Simulation summary

We ran DFT (r2SCAN) on orthorhombic Al$_{6}$S$_{2}$OSe$_{6}$ [Imm2] and found that its cell volume per atom is 23.9 Å³/atom.
We ran PET-OMat-S (machine-learned potential) on tetragonal Cu$_{2}$AgCo$_{2}$ [I4mm] and found that its cell volume per atom is 12.7 Å³/atom.
We ran DFT (PBEsol) on orthorhombic NiMn$_{5}$ [Amm2] and found that its cell volume per atom is 10.4 Å³/atom.
When MoSSe [Pm] is calculated with r2SCAN+rVV10, the cell volume per atom is 19.7 Å³/atom.
We ran DFT (r2SCAN) on tetragonal CsO$_{2}$ (biaxial ε$_{∥}$ = +1.2%, (001) plane) and found that its cell volume per atom is 23.6 Å³/atom. Measurements on unstrained CsO2 (I4/mmm) find a volume of 24.55 Å³/atom (diffraction).
We ran hybrid DFT (HSE06) on monoclinic Cu$_{2}$Ni [C2/m] (external pressure of 16 GPa) and found that its cell volume per atom is 10.5 Å³/atom.
We ran DFT (r2SCAN) on trigonal Cu$_{7}$MgS$_{5}$Se$_{3}$ [P3m1] (biaxial ε$_{∥}$ = +1.5%, (0001) plane) and found that its cell volume per atom is 19.2 Å³/atom.
When hexagonal BiSeBr [P6$_{3}$mc] is calculated with PBEsol+D3, the cell volume per atom is 29.9 Å³/atom.
When fct FePt (biaxial ε$_{∥}$ = +1.6%, (001) plane) is calculated with optB88-vdW (remark: not the ground state), the cell volume per atom is 14.2 Å³/atom. Experimentally, unstrained FePt (P4/mmm) has a volume of 13.80 Å³/atom (diffraction).
We ran HISS on MoCu5 [P-62m] and found that its cell volume per atom is 12.4 Å³/atom.
We ran GFN1-xTB (tight binding) on ScB3N4 [Cm] and found that its cell volume per atom is 8.2 Å³/atom.
When tetragonal Zr$_{2}$Pr$_{2}$O$_{5}$S$_{2}$ [I4/mmm] is calculated with DFT (r2SCAN) (remark: doubtful: the cell isn't fully relaxed), the cell volume per atom is 17.6 Å³/atom.
When orthorhombic Bi$_{2}$FeO$_{6}$ [Pnnm] (external pressure of 20 GPa) is calculated with PET-OMat-S (machine-learned potential), the cell volume per atom is 11.8 Å³/atom.
We ran DFT (PBEsol) on orthorhombic Hg$_{2}$Zn$_{3}$S$_{4}$Te [Imm2] (biaxial ε$_{∥}$ = -0.8%, (001) plane) and found that its cell volume per atom is 23.0 Å³/atom.
We ran HSE06+D3(BJ) on rhombohedral Li$_{2}$TeBr$_{6}$ [R-3] and found that its cell volume per atom is 26.0 Å³/atom.
We ran rMS-RPBEl on L12 Co$_{3}$Ta [Pm-3m] ([111] axis strained uniaxially by +3%) and found that its cell volume per atom is 11.9 Å³/atom. In experiments on unstrained Co3Ta (Pm-3m), the volume is 12.36 Å³/atom (diffraction).
When orthorhombic SiSSe [Ima2] is calculated with r2SCAN+D3(BJ), the cell volume per atom is 26.4 Å³/atom.
When SnGeSSe3 [P3m1] (+0.8% biaxial strain in the (0001) plane) is calculated with rev-vdW-DF2, the cell volume per atom is 23.8 Å³/atom.
We ran PET-OMAD-S (machine-learned potential) on RhAg3Cu4 [P2/m] (+1.6% biaxial strain in the (001) plane) and found that its cell volume per atom is 14.0 Å³/atom.
When hexagonal MoP$_{2}$ [P6/mmm] is calculated with MS2, the cell volume per atom is 13.8 Å³/atom.
We ran CHGNet 0.3.0 (machine-learned potential) on monoclinic Ni$_{10}$Mg$_{2}$As$_{3}$P [C2] and found that its cell volume per atom is 13.1 Å³/atom.
We ran r2SCAN+rVV10 on BaAu2Si [R3m] and found that its cell volume per atom is 24.7 Å³/atom.
We ran r2SCAN+rVV10 on orthorhombic In$_{2}$O$_{3}$ [Cmc2$_{1}$] (biaxial ε$_{∥}$ = +3%, (001) plane) and found that its cell volume per atom is 19.3 Å³/atom. Experiment gives unstrained In2O3 (R-3c) a volume of 12.61 Å³/atom (diffraction).
When ZrRh [Cmmm] is calculated with DFT (r2SCAN), the cell volume per atom is 17.6 Å³/atom. Experiment gives ZrRh (Pm-3m) a volume of 17.89 Å³/atom (diffraction).
We ran MS-PBEl on BiInTe3 [R3m] and found that its cell volume per atom is 31.3 Å³/atom.
When tetragonal Al$_{4}$CoRu$_{2}$ [P4/mmm] is calculated with DFT (r2SCAN), the cell volume per atom is 14.0 Å³/atom.
When orthorhombic Cu$_{4}$Ni$_{8}$Nb$_{3}$Ta [Fmm2] (external pressure of 5 GPa) is calculated with PET-OMat-S (machine-learned potential), the cell volume per atom is 12.4 Å³/atom.
We ran PET-OMat-S (machine-learned potential) on PbMgSn3Se2Te3 [Amm2] and found that its cell volume per atom is 30.6 Å³/atom.
When cubic Au$_{2}$MnCa [Fm-3m] is calculated with WC, the cell volume per atom is 19.2 Å³/atom.
We ran PET-OMat-S (machine-learned potential) on Hf4InGa [Cmmm] (+1.2% uniaxial strain along [010]) and found that its cell volume per atom is 21.2 Å³/atom.
When chalcopyrite SnCdP$_{2}$ [I-42d] (biaxial ε$_{∥}$ = -3%, (001) plane) is calculated with DFT (r2SCAN), the cell volume per atom is 24.8 Å³/atom.
We ran DFT (PBEsol) on monoclinic Ag$_{2}$Rb$_{5}$KBr$_{4}$ [C2/m] ([100] axis strained uniaxially by -2.25%) and found that its cell volume per atom is 40.6 Å³/atom.